Calculated properties

Calculations on rhombohedral Sr2Au6Ge3 (R-3c) with r2SCAN yield an E_f of -0.4 eV atom⁻¹. Calculations on Fe3B4 (Immm) with r2SCAN yield an E_f of -0.2 eV atom⁻¹. Calculations on trigonal Na2TiF6 (P321) with HSE06 yield an E_f of -3.4 eV atom⁻¹. With r2SCAN+rVV10, we obtain for β-K2SO4-type Ba2SiO4 an E_f of -3.3 eV atom⁻¹. In experiments on Ba2SiO4 (Pnma), the formation enthalpy is -3.401 eV/atom (298 K, calorimetry).